Computed values

When tetragonal Fe9CoPd2 (P4/mmm, no. 123) (-0.75% isotropic strain within the (001) plane) is calculated with DFT (PBEsol), the cell volume per atom is 11.9 Å3/atom. When TaVP2 (Imm2) is calculated with DFT (PBEsol), the cell volume per atom is 14.3 Å3/atom. We ran DFT (PBE) on hexagonal MoCoSi (P-62m, no. 189) (-0.75% uniaxial strain parallel to [11-20]) and found that its cell volume per atom is 12.7 Å3/atom. We ran PET-MAD-S 1.6 (machine-learned potential) on YInN2 (P4/mmm) and found that its cell volume per atom is 13.7 Å3/atom. We ran DFT (PBEsol) on orthorhombic MgHgZnTe3 (Imm2, no. 44) and found that its cell volume per atom is 31.8 Å3/atom. When tetragonal V2Se5 (I4/mmm, no. 139) is calculated with PET-OMat-S (machine-learned potential), the cell volume per atom is 35.4 Å3/atom. When zinc-blende ZnSe (F-43m) (-1% uniaxial strain along [111]) is calculated with DFT (PBE), the cell volume per atom is 24.2 Å3/atom. Measurements on unstrained ZnSe (F-43m) find a volume of 22.76 Å³/atom (diffraction). When tetragonal Ba2TiNbO6 (P4/mmm, no. 123) (-1% uniaxial strain parallel to [100]) is calculated with SevenNet-0 (machine-learned potential), the cell volume per atom is 13.7 Å3/atom.